Formula & Symmetry & System & Method & Remark & Result & measured \\
\hline
Cr5 Te4 & I4/m, #87 & - & DFT-PBEsol & - & density 7.764 g/cm³; mean distance to the nearest neighbour 2.513 Å; lattice constant a 9.267 Å; lattice constant c 3.837 Å; mean distance from the Cr site to its first shell of neighbours 2.560 Å & - \\
Ge4 S1 Se3 & Pm, #6 & -1% uniaxial strain parallel to [010] & r²SCAN+rVV10 & - & hole mass (harmonic mean over directions) 1.075 m_e; energy relative to the unstrained cell 0.448 meV/atom; uniaxial stress, positive in tension -0.613 GPa & - \\
Al3 As5 In4 P2 & R3m, #160 & - & DFT-PBEsol & - & electron effective mass 0.05 m_e & - \\
S1 Te1 Y2 & R$\bar{3}$m, #166 & - & DFT-HSE06 & - & density of states within about 0.2 eV of the Fermi level 0.241 states/eV per atom; mean Fermi velocity 3.996 10⁵ m/s & - \\
Cr1 Ta2 & I4/mmm, #139 & +0.5% uniaxial strain parallel to [110] & DFT-HSE06 & - & calculated band gap 0.0 eV & - \\
titanium trisulfide & P2$_{1}$/m, #11 & - & HSE06+D3 & - & volume 18 Å³/atom & volume = 18.12 Å³/atom (293 K, diffraction) \\
Cr1 F4 Pb1 & C2/m, #12 & - & DD-r²SCANH & - & magnetic moment 0.7 μB/atom & - \\
Ti1 Y1 Zr6 & P$\bar{6}$m2, #187 & - & SCAN+rVV10 & - & calculated band gap 0.0 eV & - \\
Au1 In1 Sn1 & R3m, #160 & - & SevenNet-0 (machine-learned potential) & - & bulk modulus 44 GPa & - \\
Pd3Ge & P63/mmc & - & DFT-HSE06 & - & calculated band gap 0.0 eV & - \\
Fe2 Mn3 Pt1 & P3m1, #156 & - & PET-OMat-S (machine-learned potential) & not the ground state & lowest optical phonon at the zone centre (negative if imaginary) 67.48 cm⁻¹ & - \\
Mo1 S2 Se4 Sn2 & P3m1, #156 & at p = 4.5 GPa & r²SCAN+rVV10 & - & volume 21 Å³/atom & - \\